{"compound": "trigonal GaSe", "space_group": "P-3m1", "method": "r2SCAN+rVV10", "computed band gap [eV]": 1.17, "measured": "GaSe (P-6m2): band gap 1.99 eV (band-edge photoluminescence peak)"}
{"compound": "LiZn2BS4", "space_group": "Pmc21", "method": "hybrid DFT (HSE06)", "computed band gap [eV]": 4.33}